Computed values

DFT (LDA) predicts that Sb substituting for C in Si4GeC3 in P-43m (1 in 12) (remark: doubtful: it includes the strain energy of another functional's geometry) has a ΔE_sub of 1.1 eV.
DFT-r2SCAN gives the (100) surface of Hf3NbN4 in C2/m (10.4 Å film) an electron work function of 4.2 eV.
DFT (LDA) predicts that P substituting for Te (site 2 of 4) in NbWTe4 in Cm (substitution level 1/24) (remark: doubtful: it includes the strain energy of another functional's geometry) has a ΔE_sub of 0.4 eV.
DFT-PBE gives the Ta2NbC3 (001) surface in I4/mmm (13.3-Å-thick slab) an electron work function of 3.7 eV.
DFT-r2SCAN predicts that a neutral C vacancy (next to 1 Nb, 2 Ta and 3 Ti) in Ti2NbTa2C5 in C2/m (supercell of 30 atoms) has a mean density of states in a window of roughly ±0.4 eV centred on EF of 0.297 states/eV per atom.
In experiments on TiTe2 (P-3m1), a = 3.767, c = 6.492 Å (single crystal) and the density is 6.28 g/cm³. PBE+D3(BJ) predicts that CdI2-type TiTe2 has an a-axis length of 3.690 angstrom, a c lattice constant of 6.349 angstrom, a crystal density of 6.723 g cm⁻³, an average nearest-neighbor distance of 2.744 angstrom and an average spacing between adjacent layers of 6.349 angstrom.
In the lab, AlN (P63mc) shows a formation enthalpy of -318 kJ/mol (hexagonal, 298 K). AM05 predicts that wurtzite AlN has an E_form of -1.5 eV atom⁻¹.
DFT-PBEsol predicts that BaGa4Sn in P3m1 has a mean density of states in a window of roughly ±0.2 eV centred on EF of 0.392 states/eV per atom.
DFT-PBEsol gives B6PN5 in P31m a harmonic mean of the directional hole effective masses of 0.663 m₀, a G_VRH of 301.0 GPa, an E_Hill of 687.1 GPa, a maximum zone-centre phonon frequency ω_max of the modelled cell of 1064 cm^-1, a mixing energy relative to BN and BP in the P63mc structure of 313.3 meV atom⁻¹ and a Poisson's ratio νH in the Hill approximation of 0.141.
DFT (LDA) predicts that a free-standing 2D crystal of Bi3Se4 in R-3m (2-layer) has an electron work function of 4.9 eV.
MACE-MPA-0 (machine-learned potential) predicts that Si2COS in Cc has an elastic Debye temperature θD of 534.6 K.
DFT-PBE predicts that CuAlHfTiO6 in R3 has a G_VRH of 63.02 GPa, an E_Hill of 168.3 GPa, an elastic modulus C11 of 305.7 GPa, an elastic modulus C12 of 176.9 GPa, an elastic modulus C13 of 91.83 GPa and an elastic modulus C33 of 238.0 GPa.
As measured, TiN (Fm-3m) has a volume of 9.51 Å³/atom (diffraction). GFN1-xTB (tight binding) gives TiN in I4/mmm an atomic volume of 9 Å^3/atom.
DFT-r2SCAN gives a film, in (110) orientation, of FeRh (~8 Å thick, outermost Fe replaced by Ti) a mean density of states in a window of roughly ±0.2 eV centred on EF of 0.818 states/eV per atom, a spin polarization P close to the Fermi level of -35.26 % and a maximum local spin moment of 3.309 μB.
DFT-PBE gives Ti3Co2NiSi2Ge in Pm a mean density of states in a window of roughly ±0.4 eV centred on EF of 0.793 states/eV per atom and a mixing energy relative to Ti3Co2NiSi3 and Ti3Co2NiGe3 in the Amm2 structure of -6.448 meV atom⁻¹.
HSEsol predicts that a film, in (100) orientation, of TiNbO4 (~13 Å slab cut parallel to {110} of the tetragonal parent structure, with S occupying the outermost O sites) (remark: doubtful: this k-mesh is coarse for a metal) has an electron work function of 5.5 eV.